Calculations on orthorhombic ordered Ge₀.₂₅Si₀.₇₅ [No. 44] with PBE0@PBE yield a calculated minimum direct band gap of 1.731 eV.

With r2SCAN+rVV10, we obtain for SnSiTe [P4/nmm] (+0.8% biaxial strain in the (001) plane) (remark: doubtful) a ΔE vs. the undeformed cell of 1.581 meV atom⁻¹.

Calculations on rhombohedral Bi₂FeO₆Sc [No. 146] (+1.2% uniaxial strain parallel to [0001]) with PBEsol yield a cell length a of 5.632 angstrom, a unit-cell parameter c of 14.24 angstrom, a ρ_calc of 7.830 g cm⁻³, a ⟨dNN⟩ of 2.058 angstrom, a shortest Bi nearest-neighbour distance of 2.286 angstrom and a maximum distance from Bi to its first-shell neighbors of 2.492 angstrom.

Calculations on tetragonal AlAsInSb [No. 115] with PBEsol+D3 (remark: doubtful: it includes the strain energy of another functional's geometry) yield a ΔHf of -0.2 eV atom⁻¹.

Calculations on monoclinic Al₃B₂InN₆ [No. 8] with LDA yield a ΔHf of -1.1 eV atom⁻¹.

Calculations on rhombohedral AlCInO [No. 160] (20 GPa) with PET-MAD-S 1.6 (machine-learned potential) yield a volume of 12 Å³/atom.

With r2SCAN+D4, we obtain for A-type lanthanum sesquioxide (+0.75% (10-10) biaxial strain) a volume of 16 Å³/atom. Experiment gives unstrained La2O3 (Ia-3) a volume of 18.62 Å³/atom (diffraction).

Calculations on rhombohedral MnO₆SnTi₂ [No. 146] with PBE yield a maximum local spin moment of 4.290 μB.

With RPBE, we obtain for rhombohedral C₂ScV [No. 166] a density of states within about 0.2 eV of the Fermi energy of 0.216 states/eV per atom and a ⟨vF⟩ of 4.130 10⁵ m/s.

Calculations on half-Heusler yttrium palladium bismuthide with vdW-DF2 yield a volume of 28 Å³/atom.

With LDA, we obtain for aluminium antimonide (AlSb) a volume of 29 Å³/atom. In the lab, it shows a volume of 28.86 Å³/atom (diffraction).

Calculations on trigonal CdGeSb₂Te₅ [No. 156] with rev-vdW-DF2 yield a volume of 30 Å³/atom.

With SevenNet-0 (machine-learned potential), we obtain for fluorite-type CoSi2 [Fm-3m] (-1% uniaxial strain along [111]) (remark: without LO-TO splitting) a highest Γ-point phonon frequency of 321 cm⁻¹.

Calculations on Na2O [Pnma] (+2% uniaxial strain along [100]) with PBE yield an effective mass of electrons of 0.29 m_0.

Calculations on trigonal GaGe₂InS₅ [No. 156] with rev-vdW-DF2 yield a ΔHf of -0.5 eV atom⁻¹.

Calculations on B2 rhodium aluminide [No. 221] (7.5 GPa) with LDA yield a volume of 12 Å³/atom.